{"compound": "calcite CaCO3", "method": "DFT (r2SCAN)", "remark": "without LO-TO splitting", "top optical phonon [cm⁻¹]": 1443, "lab value": "CaCO3 (calcite, R-3c): highest zone-centre phonon = 1440 cm⁻¹ (powder, film, micro-Raman)"}